compound, symmetry, case, experimental value, functional, remark, result
Cu5Ni3Pt2, "C2/m, #12", uniaxial strain ε = +3% along [100], -, PBE, -, total energy per atom referenced to zero strain 6.778 meV atom⁻¹; uniaxial tensile stress (negative in compression) 5.639 GPa
γ-Ge3N4, "Fd-3m, #227", -, -, r2SCAN0, -, calculated smallest direct gap 4.493 eV
delta-TiCu, P4/mmm, +3.6% uniaxial strain along [100], -, PET-OMat-S (machine-learned potential), without LO-TO splitting, highest-frequency Γ mode without LO–TO splitting 215 cm-1
ordered Sn0.25Si0.75O2, "P3, #143", -, -, HSE06@PBE, -, calculated E_gap 5.32 eV
O6Pb2TiZr, "P4mm, #99", "-3% uniaxial deformation along [110], cell otherwise fixed", -, PBEsol, -, total energy per atom referenced to zero strain 10.37 meV atom⁻¹; uniaxial tensile stress (negative in compression) -8.014 GPa
LuO4Ta, "P1, #1", -, -, r2SCAN, doubtful: it includes the strain energy of another functional's geometry, ΔHf -3.45 eV per atom
ordered InP0.5As0.5, "Cm, #8", +0.8% (001) biaxial strain, -, PBEsol, -, volume per atom 27.1 Å³/atom
CrPPb, "P21/c, #14", -, -, PBE, -, highest spin magnetic moment among all atomic sites 2.210 μB
La2Ti2O7, Cmc21, -, -, r2SCAN+SOC, -, me* 1.56 m_e
ordered In0.5Ga0.5N, "P3m1, #156", -, "In0.5Ga0.5N (alloy, wurtzite, P63mc): band gap = 1.75 eV (film, 295 K, optical absorption)", revPBE, -, calculated E_gap 0.30 eV
ordered Sb2Se0.5Te2.5, -, "2D sheet, biaxial strain ε∥ = +1%", -, PBE, -, EA 4.58 eV
Eu3GaO, "Pm-3m, #221", -, -, SevenNet-0 (machine-learned potential), -, lowest zone-centre optic mode frequency (negative when imaginary) 46.97 cm-1
Au2Ni3Sn2, "Cm, #8", uniaxial strain ε = -2.4% along [010], -, PBE, -, largest Ni–ligand distance in the first coordination shell 2.790 Å; average lateral strain 1.020 %
Zr3TiO8, Amm2, at 4 GPa, -, HSEsol, -, calculated E_gap 4.34 eV
Hg6S5Te, P3m1, -, -, PBE0, "doubtful: the run may have ended in a false, metastable or unconverged electronic or spin state", calculated E_gap 0.76 eV
C2HfSi, "P3m1, #156", -, -, SevenNet-l3i5 (machine-learned potential), -, lowest zone-centre optic mode frequency (negative when imaginary) 31.97 cm-1
ordered WS1.75Te0.25, "P3m1, #156", "+3% uniaxial deformation along [11-20], cell otherwise fixed", -, PBE+D3(BJ), doubtful: the gap is so narrow that the bands may be crossed or inverted, calculated E_gap 0.07 eV
ordered PdSe0.5Te0.5, -, "2D sheet, lattice parameters set to Ni2SeTe values", -, PBEsol, -, DOS near EF (about ±0.2 eV) 0.646 states/eV per atom
CuInNiPd, "F-43m, #216", -, -, PET-OMat-S (machine-learned potential), -, lowest zone-centre optic mode frequency (negative when imaginary) 126.2 cm-1
Bi2SbTe3, "P3m1, #156", +1% (0001) biaxial strain, -, PBE+D3(BJ), -, out-of-plane strain normal to (0001) -1.093 %
Hg4SSe2Te, "P3m1, #156", -, -, Stillinger-Weber (force field), -, shear modulus (VRH average) 17.23 GPa; isotropic Young's modulus in the Voigt–Reuss–Hill (VRH) scheme 46.45 GPa; elastic modulus C11 72.55 GPa; elastic modulus C12 39.95 GPa; elastic modulus C13 37.72 GPa; elastic modulus C33 82.24 GPa
ordered In0.5Al0.5N, "Pmc21, #26", -, -, PET-MAD-S 1.6 (machine-learned potential), -, ΔHf -0.85 eV per atom
AgF6PdRb2, "Fm-3m, #225", -, -, r2SCAN+SOC, -, DOS near EF (about ±0.2 eV) 0.401 states/eV per atom
NaGaSiO4, I212121, at 3 GPa, -, PBEsol, -, calculated smallest direct gap 3.616 eV